Calculated properties

crystal  space group  functional  remark  formation energy [eV/atom]  lab value
Ti4HfSiN2  #187  PET-OMat-S (machine-learned potential)  -  -1.10  -
MgAgInTe3  #8  PET-MAD-S 1.6 (machine-learned potential)  -  -0.60  -
CsAsCl6  F-43m  GGA-PBEsol  -  -0.96  -
W6SnPb  #200  HSE  doubtful: it includes the strain energy of another functional's geometry  0.62  -
Pb3Zn3S2Se4  P-3m1  revTPSS  doubtful: it includes the strain energy of another functional's geometry  -0.46  -
Ta5WRu6  Immm  r²SCAN  -  -0.37  -
Y2Sc2BiSe3  #65  WC  doubtful: it includes the strain energy of another functional's geometry  -1.51  -
Ru4AgGa5  #123  PET-MAD-S 1.6 (machine-learned potential)  -  -0.28  -
calcium orthogermanate  #14  GGA-PBEsol  -  -2.64  -
bismuth monotelluride  #123  MS1  -  -0.06  BiTe (P-3m1): formation enthalpy = -34 kJ/mol, or -0.1762 eV/atom (298 K, EMF of concentration cells)
ordered LiTa0.5Nb0.5O3  #146  GGA-PBEsol  -  -2.70  -
CaRh3Ge2  P6/mmm  rSCAN  doubtful: it includes the strain energy of another functional's geometry  -0.75  -